Relaxed structures from a DFT study of interstitial As in LaAlO3 (R-3c)

They can include metastable forms and reference structures, such as a clean host or a free molecule. Learned potentials proposed many of the starting structures, and made any amorphous part.

A periodic cell (Al40AsLa40O120, charge +1), relaxed in r2SCAN with forces of up to 0.11 eV/Å left:
201
Lattice="-2.6844 -4.6495 13.1107 8.0532 7.7492 8.7405 -13.4219 1.5498 4.3702" pbc="T T T"
O 1.432 2.399 3.218
La -5.379 -0.006 3.301
La 0.018 0.007 3.298
O -1.249 2.17 3.276
O -2.766 -0.044 3.361
Al -2.685 1.546 4.366
Al -13.343 1.594 4.413
Al -8.053 1.551 4.378
O -2.586 3.135 5.388
La -0.019 3.092 5.444
O 2.766 3.142 5.38
La -2.674 -1.54 5.477
O -6.803 0.689 5.517
O -1.432 0.7 5.524
O -9.48 0.928 5.473
O -4.122 0.93 5.458
O 1.249 0.928 5.465
La -5.37 3.101 5.46
Al 2.644 4.621 6.491
Al -10.734 0.006 6.573
Al -5.374 0.004 6.559
Al -0.001 -0.001 6.559
O 4.108 3.793 7.497
O -6.633 -0.92 7.649
O -1.258 -0.936 7.646
O -9.31 -0.694 7.601
O -3.935 -0.685 7.592
La -8.052 1.547 7.649
La -2.702 1.541 7.636
O -3.942 3.721 7.638
O -1.274 3.923 7.561
O -6.619 3.959 7.594
O -10.837 1.512 7.723
O -5.485 1.514 7.696
O -0.125 1.494 7.7
O -9.301 3.717 7.653
O 1.398 3.726 7.666
Al -8.063 -1.543 8.745
Al -2.691 -1.533 8.739
Al -10.737 3.101 8.746
Al -5.37 3.096 8.732
Al -0.08 3.055 8.7
As 4.028 5.425 8.74
O -4.122 -2.137 9.823
O -13.296 0.032 9.795
La -10.731 0.013 9.839
O -7.95 0.049 9.779
La -5.381 0.023 9.824
O -2.567 0.03 9.784
La -0.012 -0.019 9.83
O -1.465 2.449 9.813
O -6.802 2.474 9.826
La -8.044 4.65 9.808
La -2.681 4.642 9.824
O -5.244 4.66 9.776
O -0.081 4.684 9.788
O 6.656 7.122 9.817
O -1.43 -2.396 9.886
O -4.129 2.236 9.888
O 1.192 2.193 9.915
O -9.489 2.268 9.911
O -1.438 6.936 9.894
O 1.247 7.102 9.852
O 3.946 7.055 9.984
La 2.183 4.347 10.243
Al -5.378 -3.013 10.901
Al -2.699 1.536 10.914
Al -8.053 1.552 10.929
Al -5.293 6.143 10.895
Al 5.41 6.226 10.991
Al -0.076 6.254 10.957
O -3.877 -3.744 11.938
La -13.393 -1.538 11.992
La -8.058 -1.533 12.014
La -2.674 -1.532 12.019
O -9.31 0.623 12.022
O -3.938 0.629 12.018
O 1.436 0.585 12.026
O -6.616 0.848 11.962
O -1.255 0.845 11.966
O -11.995 0.859 11.975
La -10.735 3.102 12.029
La -5.358 3.081 12.018
O -6.615 5.295 12
O -1.291 5.305 12.043
O 4.082 5.276 12.025
O -3.932 5.461 11.958
La -2.684 7.755 12.029
O -10.864 -1.58 12.066
O -5.478 -1.572 12.07
O -0.119 -1.582 12.068
O -8.131 3.032 12.088
La -0.14 3.046 12.126
O -2.772 3.051 12.075
O 1.334 5.524 12.09
O -5.287 7.713 12.064
O -0.125 7.737 12.076
O 2.544 3.001 12.162
Al -10.742 0 13.113
Al -5.365 -0.001 13.109
Al 0.006 -0.019 13.113
Al -8.016 4.574 13.111
Al -2.698 4.656 13.122
Al 2.687 4.658 13.201
O -7.975 -3.033 14.134
O 0.114 1.588 14.144
La -10.747 -3.084 14.204
La -5.371 -3.102 14.195
O -2.559 -3.045 14.152
O -4.111 -0.86 14.247
O -12.169 -0.631 14.203
O -6.796 -0.625 14.2
O -1.427 -0.616 14.205
La -8.049 1.53 14.207
La -2.713 1.537 14.229
La 2.686 1.529 14.203
O -10.629 1.571 14.153
O -5.243 1.578 14.157
O -6.786 3.767 14.243
O -9.491 3.997 14.226
O -4.111 4.02 14.205
O -7.849 6.178 14.23
La -5.345 6.21 14.207
O -2.594 6.24 14.165
La -0.02 6.21 14.22
O 2.808 6.241 14.176
O -9.49 -0.851 14.26
O -1.424 3.793 14.252
O 3.95 3.803 14.262
O 1.257 4.034 14.253
O -4.094 8.475 14.291
Al -8.054 -1.553 15.294
Al -2.684 -1.551 15.293
Al -13.408 -1.538 15.308
Al -10.728 3.011 15.321
Al -5.369 3.098 15.296
Al -0.001 3.102 15.32
O -6.618 -2.27 16.312
O -11.979 -2.237 16.335
O -9.302 2.379 16.344
O 1.417 2.394 16.332
O -14.642 -2.45 16.409
O -9.304 -2.476 16.396
La -10.725 -0.026 16.396
O -8.156 -0.05 16.443
La -5.374 -0.017 16.383
O -2.811 -0.034 16.427
La -0.011 -0.01 16.374
O -6.618 2.162 16.38
O -1.26 2.166 16.381
O -3.94 2.421 16.35
La -8.063 4.647 16.383
O -5.503 4.62 16.43
O 5.253 4.61 16.447
La -2.684 4.652 16.402
La 2.681 4.666 16.387
O -3.944 6.825 16.397
O -6.616 7.069 16.362
O -0.134 4.613 16.455
Al 2.681 1.54 17.391
Al -8.044 1.542 17.477
Al -2.684 1.549 17.48
Al -5.369 6.198 17.484
O 2.825 3.196 18.431
O -10.622 -1.516 18.526
O -7.921 3.135 18.507
O -2.551 3.128 18.533
La -13.404 -1.543 18.587
O -12.173 0.682 18.629
O -6.796 0.694 18.62
O -1.437 0.679 18.602
O -9.474 0.917 18.572
O -4.11 0.925 18.567
O 1.287 0.921 18.568
La -5.371 3.099 18.561
La 0.01 3.1 18.582
O -4.114 5.326 18.613
O 1.249 5.367 18.618
O -6.795 5.582 18.583
O -1.435 5.585 18.583
Al -5.372 -0.007 19.65
Al -8.052 4.646 19.643
Al -10.733 -0.006 19.663
Al -2.684 4.649 19.667
La 3.185 1.852 20.351
La -8.034 1.541 20.74
O -0.203 1.57 20.733
O -9.311 3.714 20.708
O 1.438 3.751 20.738
O -6.629 3.956 20.711
O -1.267 3.981 20.72
O -10.862 1.506 20.786
O -5.46 1.507 20.797
La -2.707 1.538 20.76
O -3.942 3.728 20.758
Al -5.355 3.092 21.84
Al -0.037 3.174 21.852
La -7.914 4.704 22.836
O -9.388 2.224 22.873
O -6.761 2.444 22.92
O -5.282 4.696 22.888

A periodic cell (Al40AsLa40O120, charge +3), relaxed in r2SCAN:
201
Lattice="-2.6844 -4.6495 13.1107 8.0532 7.7492 8.7405 -13.4219 1.5498 4.3702" pbc="T T T"
O -2.81 0.037 3.205
La -0.083 0.015 3.251
O -1.353 2.28 3.27
O 1.294 2.5 3.365
Al -8.051 1.554 4.276
Al -2.702 1.548 4.359
O -1.375 0.637 5.394
O -4.072 0.812 5.405
O 1.324 0.794 5.42
O -9.611 1.028 5.386
O -6.808 0.688 5.531
O -2.589 3.049 5.532
O -8.171 3.082 5.484
La -5.332 3.086 5.479
La -0.051 3.116 5.468
O 2.874 3.065 5.474
Al -5.259 -0.063 6.505
Al 0.009 -0.012 6.535
Al 2.676 4.642 6.546
As -9.182 2.134 6.791
O -10.89 1.705 7.423
O -9.552 3.822 7.435
O -1.275 -0.851 7.647
O -3.915 -0.695 7.638
La -2.656 1.545 7.646
O -5.213 1.567 7.619
O -0.117 1.581 7.573
O 1.366 3.796 7.596
O -4.01 3.878 7.639
La 5.338 6.182 7.642
O -6.55 -0.972 7.703
O -9.295 -0.567 7.67
O -6.754 3.877 7.711
O -1.323 3.994 7.7
O 4.046 4.003 7.703
La -7.356 1.135 8.217
Al -2.654 -1.579 8.699
Al 0.009 3.107 8.722
Al 7.988 7.714 8.715
Al -10.823 3.155 8.785
Al -5.261 3.163 8.781
O -9.362 2.176 9.69
O 1.336 2.219 9.743
O -1.403 -2.462 9.771
O -4.078 -2.257 9.822
La 0.001 0.021 9.796
O -3.979 2.254 9.798
O -1.332 2.382 9.84
O 0.138 4.637 9.849
La 2.673 4.641 9.828
La -2.652 4.66 9.839
O 3.935 6.816 9.812
O -1.4 6.864 9.806
O 1.262 7.084 9.841
O 6.611 7.054 9.797
O -13.287 -0.048 9.875
La -10.718 -0.016 9.852
O -2.581 -0.036 9.875
La -8.02 4.634 9.87
O -5.22 4.648 9.865
O -7.863 -0.149 10.037
La -5.155 -0.085 9.969
O -6.609 2.393 10.002
Al -2.649 1.593 10.931
Al 2.674 1.566 10.919
Al -5.38 6.202 10.914
Al -0.006 6.209 10.927
Al 5.352 6.191 10.909
Al -8.056 1.553 11.054
O -0.176 -1.489 11.925
O -5.54 7.782 11.94
O -3.992 -3.725 12.043
O -10.875 -1.513 11.952
O -5.502 -1.509 11.958
La -2.754 -1.526 11.975
O -9.378 0.712 12.019
O -4.006 0.716 12.003
O 1.337 0.741 11.953
O -12.026 0.925 12.039
La -10.758 3.107 12.042
O -8.238 3.14 11.98
O -2.808 3.146 11.993
La -0.002 3.132 12.007
O 2.532 3.132 11.98
O -6.686 5.333 11.993
O -1.298 5.348 12
O 4.085 5.337 12.021
O 1.387 5.562 12.046
La -2.733 7.741 11.955
La 2.703 7.738 11.993
O -0.166 7.769 12.035
La -8.056 -1.573 12.062
O -1.333 0.923 12.069
La -5.336 3.109 12.058
O -3.993 5.573 12.066
O -6.695 0.93 12.167
Al -10.749 0.007 13.095
Al -0.004 0.088 13.071
Al -8.066 4.643 13.115
Al 2.688 4.648 13.099
Al -2.672 4.67 13.111
Al -5.39 0.015 13.155
O -4.075 -0.905 14.13
O -6.742 3.736 14.139
O -4.152 8.341 14.149
La -5.392 -3.097 14.197
O -2.625 -3.123 14.235
O -9.46 -0.918 14.166
O -12.15 -0.67 14.157
O -6.753 -0.72 14.226
O -1.4 -0.695 14.185
O -10.607 1.523 14.246
La -8.06 1.558 14.241
La -2.691 1.58 14.203
O 0.116 1.555 14.224
La 2.67 1.572 14.186
O 3.975 3.734 14.161
O -1.379 3.772 14.161
O -9.421 3.944 14.232
O -4.051 3.973 14.221
O 1.301 3.966 14.212
O -7.916 6.163 14.237
La -5.418 6.178 14.184
O -2.497 6.211 14.216
La 0.036 6.174 14.217
O 2.814 6.168 14.208
La 5.393 6.172 14.184
O -7.937 -3.134 14.273
O -5.202 1.526 14.278
Al -13.426 -1.547 15.203
Al -8.066 -1.546 15.314
Al -2.753 -1.513 15.318
Al -5.374 3.114 15.305
Al -0.01 3.11 15.29
Al -2.769 7.675 15.261
O -12.037 -2.171 16.334
La -10.756 0.045 16.328
O -8.208 0.044 16.335
O -2.865 0.07 16.312
O 5.244 4.639 16.344
O -5.516 4.708 16.321
O -0.156 4.668 16.342
O -14.752 -2.391 16.361
O -9.356 -2.367 16.448
La -5.399 0.012 16.395
La -0.053 0.053 16.38
O -6.697 2.272 16.378
O -1.323 2.254 16.371
O 1.367 2.431 16.425
La -8.061 4.642 16.389
La -2.7 4.619 16.395
La 2.709 4.595 16.389
O -3.951 6.928 16.422
O -6.651 7.131 16.407
O -6.7 -2.182 16.458
O -9.402 2.441 16.463
O -4.009 2.49 16.466
Al -8.067 1.542 17.483
Al 2.672 1.524 17.483
Al -2.706 1.552 17.481
Al -0.006 6.075 17.521
Al -5.369 6.199 17.471
La -13.734 -1.295 18.255
O -6.745 0.641 18.508
O -1.381 0.622 18.491
O -12.108 0.734 18.457
O -4.087 5.266 18.522
O -6.769 5.489 18.548
O -1.423 5.49 18.544
O -9.419 0.776 18.591
O -4.065 0.82 18.576
O 1.292 0.851 18.588
O -7.94 3.047 18.613
O -2.543 3.05 18.626
O 2.837 3.043 18.612
La -5.383 3.094 18.57
La -0.014 3.054 18.591
O 1.273 5.194 18.552
Al -10.744 0.081 19.635
Al -5.374 0.01 19.668
Al -8.059 4.627 19.65
Al -2.691 4.639 19.654
Al 2.662 4.601 19.667
O -10.922 1.525 20.742
O -5.492 1.59 20.708
O -0.17 1.575 20.718
O -9.374 3.765 20.739
La -5.372 6.19 20.719
La -2.697 1.549 20.76
La -8.034 1.563 20.762
O -3.975 3.804 20.762
O 1.392 3.78 20.796
O -6.677 3.981 20.77
O -1.293 4.021 20.794
Al -5.373 3.104 21.83
Al -0.02 3.092 21.86
O -9.445 2.161 22.876
O -6.758 2.413 22.94
La -8.066 4.639 22.917
O -5.258 4.628 22.945
La -2.701 4.651 22.9

A periodic cell (Al40AsLa40O120, charge +5), relaxed in r2SCAN:
201
Lattice="-2.6844 -4.6495 13.1107 8.0532 7.7492 8.7405 -13.4219 1.5498 4.3702" pbc="T T T"
O -2.778 0.038 3.243
La -5.262 0.1 3.197
La 0.011 0.011 3.284
O -1.279 2.249 3.294
O 1.396 2.431 3.313
Al -8.056 1.72 4.31
Al -2.657 1.571 4.378
O -1.368 0.667 5.445
O 1.297 0.835 5.447
O -9.395 0.855 5.425
O -6.608 0.905 5.435
La -2.636 -1.505 5.455
O -4.011 0.872 5.472
O -7.948 3.126 5.502
La -5.351 3.149 5.472
O -2.563 3.105 5.492
La -0.007 3.078 5.476
O 2.791 3.075 5.513
Al -10.686 0.001 6.6
Al 0.013 0.006 6.557
Al -5.215 0.105 6.621
Al 2.672 4.659 6.563
O -10.852 1.591 7.584
O -5.463 1.619 7.636
O -0.098 1.591 7.611
O 4.122 4.044 7.625
O -6.619 -0.797 7.657
O -1.259 -0.841 7.681
O -3.923 -0.619 7.692
O -9.249 -0.549 7.654
La -2.636 1.585 7.665
La -8.046 1.685 7.727
O -9.337 3.833 7.692
O -3.941 3.815 7.688
O 1.436 3.812 7.727
O -6.651 4.044 7.672
O -1.261 4.014 7.665
La 5.374 6.221 7.653
Al 0.012 3.11 8.733
Al -8.081 -1.456 8.762
Al -2.653 -1.525 8.755
Al -10.748 3.079 8.758
Al -5.353 3.123 8.751
O -1.415 -2.468 9.817
O -4.109 -2.225 9.8
La 0.009 -0.027 9.8
O -9.454 2.192 9.804
O -4.1 2.171 9.81
O 1.258 2.19 9.834
O -6.787 2.429 9.819
O -1.413 2.405 9.811
La -2.706 4.641 9.771
La 2.704 4.671 9.811
O 3.956 6.872 9.84
O 1.247 7.08 9.781
O 6.661 7.056 9.804
O -13.315 -0.028 9.87
La -10.759 0.018 9.859
O -7.919 -0.019 9.901
La -5.363 0.033 9.856
O -2.534 -0.032 9.906
O -5.229 4.631 9.891
O 0.1 4.623 9.939
La -8.061 4.665 9.867
O -1.46 6.785 9.981
Al -2.711 1.549 10.926
Al -8.081 1.553 10.938
Al 2.688 1.568 10.918
Al -5.382 6.227 10.92
Al 5.385 6.217 10.928
Al 0.064 6.219 10.953
O -5.555 -1.519 11.932
O -0.144 -1.505 11.946
La 0.029 2.969 11.853
O -2.905 3.154 11.919
O -3.966 -3.707 12.038
La -2.684 -1.578 11.988
La -13.424 -1.542 12.024
O -10.848 -1.523 11.97
La -8.079 -1.524 12.031
O -9.352 0.714 12.035
O -3.998 0.67 12.032
O -12.016 0.909 12.031
O -6.679 0.913 12.036
La -10.747 3.106 12.029
O -8.185 3.14 11.983
La -5.481 3.06 11.989
O 2.536 3.162 12.013
O -3.922 5.71 11.993
O 1.482 5.662 12.04
O -5.527 7.806 11.96
La -2.671 7.839 11.992
O -0.072 7.822 12.013
O 1.391 0.725 12.072
O -1.297 0.94 12.105
O -6.611 5.328 12.076
O 4.154 5.353 12.07
O -1.154 5.155 12.386
Al -2.993 4.602 12.963
Al 2.732 4.726 13.046
Al -0.011 -0.056 13.096
Al -10.743 0.013 13.103
Al -5.428 -0.03 13.09
Al -8.072 4.661 13.116
Al -5.363 9.292 13.104
O -4.23 3.992 14.107
O 0.812 4.043 14.059
La -10.726 -3.064 14.184
O -7.944 -3.113 14.233
La -5.356 -3.097 14.184
O -9.456 -0.875 14.17
O -4.1 -0.94 14.164
O -12.15 -0.69 14.162
O -6.788 -0.71 14.17
O -1.404 -0.725 14.19
La -2.867 1.325 14.176
O -10.635 1.538 14.249
La -8.071 1.545 14.206
O -5.308 1.502 14.237
La 2.795 1.509 14.174
O -6.855 3.733 14.242
O -9.511 4.005 14.166
Al -0.936 4.798 14.153
O -7.95 6.197 14.233
La -5.455 6.232 14.214
La 0.383 6.822 14.21
O -4.016 8.271 14.15
O -2.532 -3.172 14.265
O -1.582 3.247 14.308
O 3.798 3.777 14.262
O 2.782 6.237 14.256
O 0.259 1.469 14.393
O -2.35 5.895 14.366
Al -2.685 -1.591 15.308
Al -13.426 -1.53 15.283
Al -8.058 -1.518 15.285
Al -5.407 3.089 15.287
As 0.003 2.91 15.381
O -0.388 4.686 15.999
O -3.914 2.435 16.348
O 1.453 2.691 16.341
O -14.693 -2.403 16.42
O -9.351 -2.332 16.37
O -6.663 -2.203 16.409
O -12.033 -2.147 16.394
La -10.733 0.045 16.364
O -8.149 0.049 16.353
La -5.405 -0.014 16.409
O -2.797 0.018 16.356
O -9.327 2.475 16.384
La -8.04 4.657 16.374
O -5.478 4.669 16.373
O 5.255 4.699 16.353
La 2.798 4.768 16.428
O -3.914 6.868 16.431
O -6.607 7.118 16.369
La 0.005 -0.153 16.453
O -6.619 2.247 16.452
La -2.886 4.627 16.541
O -1.082 2.169 16.56
Al -2.732 1.507 17.526
Al 2.716 1.543 17.512
Al -8.042 1.565 17.475
Al -5.402 6.213 17.496
O 1.224 5.242 18.43
O -12.165 0.626 18.544
O -9.465 0.881 18.537
O -4.139 0.879 18.546
O 1.223 0.902 18.485
O -6.863 5.543 18.51
O -1.442 5.5 18.476
La -13.423 -1.547 18.574
O -1.467 0.62 18.61
O -6.793 0.691 18.605
O -7.987 3.119 18.592
La -5.425 3.078 18.614
O -2.586 3.068 18.601
O 2.803 3.072 18.607
O -4.156 5.272 18.617
La -0.007 3.1 18.703
Al -10.741 0.037 19.656
Al -5.365 0.015 19.67
Al -2.698 4.644 19.688
Al -8.073 4.677 19.674
Al 2.67 4.653 19.65
O -10.894 1.644 20.687
O -0.111 1.592 20.726
O -6.616 4.025 20.728
O -1.258 4.024 20.743
La -2.693 1.548 20.775
La -8.048 1.564 20.78
O -5.461 1.576 20.767
O -9.317 3.796 20.812
O 1.402 3.801 20.767
O -3.918 3.757 20.851
Al -5.373 3.106 21.875
Al -0.005 3.117 21.855
O -6.831 2.453 22.881
La -8.051 4.66 22.948
O -9.503 2.158 22.95
O -5.244 4.622 22.993

A periodic cell (Al40AsLa40O120, atomic moments summing to 0.7 μB), relaxed in r2SCAN with forces of up to 0.12 eV/Å left:
201
Lattice="-2.6844 -4.6495 13.1107 8.0532 7.7492 8.7405 -13.4219 1.5498 4.3702" pbc="T T T"
La -0.424 -0.051 3.325
O -1.365 2.206 3.255
O -2.89 -0.061 3.36
O 1.37 2.598 3.446
Al -13.402 1.542 4.415
Al -8.067 1.514 4.364
Al -2.763 1.585 4.404
O -9.448 0.784 5.407
O -2.616 3.155 5.421
O -6.762 0.737 5.501
O -1.446 0.726 5.505
O -4.116 0.932 5.51
La -5.383 3.115 5.452
La -0.062 3.156 5.502
O 2.896 3.324 5.512
O 1.272 1.152 5.742
Al -5.378 -0.012 6.558
Al -0.023 0.05 6.596
Al 2.682 4.713 6.617
As -11.226 1.862 7.473
O -6.638 -0.94 7.625
O -1.297 -0.94 7.608
O -3.968 -0.735 7.601
La -7.952 1.636 7.62
O -3.972 3.732 7.641
O 1.385 3.72 7.643
O -6.628 3.898 7.567
O -1.305 3.956 7.63
O -5.453 1.486 7.742
La -2.723 1.551 7.671
O 4.099 3.986 7.681
O 2.526 6.166 7.737
La 5.387 6.199 7.673
O -0.239 1.498 7.798
O -9.304 3.86 7.76
O -10.022 0.634 7.892
Al -2.699 -1.548 8.748
Al -5.368 3.109 8.75
Al -0.033 3.106 8.759
Al -10.725 3.394 9.041
O -8.018 0.058 9.692
O -5.317 4.717 9.734
O 0.124 4.704 9.748
La -5.42 -0.012 9.828
La -0.023 0 9.845
O -13.298 0.091 9.756
O -2.572 0.063 9.758
O -6.8 2.476 9.847
La 2.657 4.64 9.842
La -2.706 4.657 9.828
O 1.247 7.139 9.839
O -1.424 -2.388 9.862
O -6.782 -2.319 9.94
O -4.097 -2.15 9.884
O -4.113 2.292 9.902
O 1.26 2.256 9.886
O -1.432 2.519 9.909
La -8.013 4.693 9.878
O -1.435 6.899 9.868
O 3.914 6.884 9.883
O 6.586 7.123 9.863
La -10.806 -0.027 9.965
O -9.507 2.37 9.978
Al -5.373 -3.09 10.939
Al -8.09 1.561 10.912
Al -2.704 1.551 10.937
Al -5.373 6.202 10.926
Al -0.01 6.186 10.896
Al 5.295 6.15 10.913
Al 2.681 1.549 10.95
O -6.671 0.8 11.946
O -1.265 5.213 11.947
O -3.981 5.406 11.903
O 1.422 5.467 11.946
O -3.949 -3.807 12.001
La -8.069 -1.547 11.998
La -2.714 -1.55 12.025
O -0.118 -1.53 11.995
O -9.346 0.625 12.008
O -3.983 0.602 11.979
O 1.406 0.64 12.004
O -1.294 0.836 11.984
O -12.046 0.858 12.03
La -5.386 3.089 12.028
La -0.006 3.084 12.015
O 4.081 5.239 11.997
O -6.643 5.277 12.012
La -2.701 7.733 12.015
O -0.093 7.693 12.036
La 2.653 7.75 12.009
O -10.861 -1.589 12.084
O -5.491 -1.615 12.118
O -2.819 3.006 12.127
O 2.568 3.039 12.093
La -10.741 3.121 12.117
O -8.149 3.053 12.118
O -5.479 7.709 12.085
Al -10.751 -0.001 13.136
Al -5.38 -0.009 13.105
Al -0.007 0.039 13.1
Al -2.691 4.587 13.078
Al 2.69 4.626 13.102
Al -8.052 4.654 13.138
O -2.641 6.164 13.941
O -7.944 -3.059 14.146
O -5.277 1.578 14.127
O 0.09 1.593 14.13
La 0.058 6.143 14.106
O 2.783 6.241 14.12
La -5.407 -3.068 14.183
O -2.539 -3.09 14.22
O -4.083 -0.851 14.225
O -9.475 -0.843 14.249
O -1.392 -0.659 14.222
O -12.15 -0.637 14.218
O -6.785 -0.634 14.235
La -2.691 1.528 14.217
La 2.691 1.549 14.211
O -10.619 1.582 14.176
La -8.048 1.555 14.204
O -4.11 3.986 14.229
O 1.296 3.99 14.221
O -7.929 6.229 14.164
La -5.351 6.174 14.207
O -4.094 8.309 14.198
O -6.79 3.801 14.265
O -1.39 3.815 14.272
O 3.962 3.816 14.257
O -9.468 4.019 14.252
La 5.313 6.161 14.261
Al -13.431 -1.545 15.244
Al -2.552 7.405 15.183
Al -8.074 -1.552 15.298
Al -2.68 -1.555 15.328
Al -5.384 3.084 15.305
Al 0.025 3.064 15.308
O -1.193 6.383 16.014
O -12.022 -2.256 16.332
O 1.452 2.267 16.285
O -3.933 6.679 16.307
O -9.359 -2.463 16.372
O -14.694 -2.441 16.376
O -6.693 -2.264 16.367
La -10.707 0.023 16.368
La -5.375 -0.002 16.386
O -2.869 -0.013 16.426
La 0.028 0.03 16.4
O -6.661 2.149 16.36
O -1.293 2.155 16.363
O -9.331 2.376 16.359
O -3.995 2.352 16.356
La -2.662 4.544 16.4
La -8.051 4.634 16.398
La 2.663 4.622 16.397
O -6.683 7.006 16.364
O -8.192 -0.048 16.451
O -5.525 4.567 16.488
O 5.246 4.603 16.466
O 0.101 4.404 16.602
Al -0.002 6.128 17.437
Al -8.059 1.547 17.485
Al -2.704 1.535 17.489
Al 2.698 1.558 17.493
Al -5.356 6.181 17.476
La -13.327 -1.417 18.316
O -10.696 -1.517 18.534
O -7.941 3.146 18.515
O -2.6 3.134 18.517
O 2.793 3.191 18.485
O -6.801 0.712 18.62
O -1.429 0.727 18.627
O -12.132 0.754 18.611
O -9.468 0.905 18.59
O -4.114 0.915 18.61
O 1.292 0.998 18.645
La -5.377 3.094 18.58
La 0.002 3.095 18.608
O -6.784 5.597 18.616
O -1.428 5.56 18.575
O -4.126 5.367 18.654
Al -10.738 0.023 19.694
Al -5.399 0.009 19.68
Al -8.053 4.648 19.68
Al -2.695 4.642 19.667
O -6.631 3.946 20.71
O -1.271 3.956 20.714
O -5.511 1.517 20.817
La -8.066 1.555 20.76
La -2.708 1.55 20.766
O -9.302 3.732 20.761
O -3.953 3.719 20.752
O 1.416 3.707 20.751
La -5.401 6.196 20.756
O -10.771 1.505 20.855
Al -5.382 3.1 21.85
Al -0.018 3.098 21.857
La -2.698 4.647 22.938
O -5.266 4.695 22.873
O -9.471 2.304 23.026
O -6.8 2.483 22.956
La -8.067 4.651 22.958
